DFT results

Rh₂Si (Pnma)
functional: rev-vdW-DF2
average volume per atom: 13 Å³ per atom

IrBr₃ (C2/m)
functional: rev-vdW-DF2
remark: has imaginary modes
average volume per atom: 27 Å³ per atom
expt.: volume 25.96 Å³/atom (diffraction)

L10 ZnNi
functional: rev-vdW-DF2
average volume per atom: 12 Å³ per atom
expt.: volume 12.19 Å³/atom (diffraction)

C36 Zn₂Nb
functional: rev-vdW-DF2
average volume per atom: 15 Å³ per atom
expt.: volume 15.02 Å³/atom (diffraction)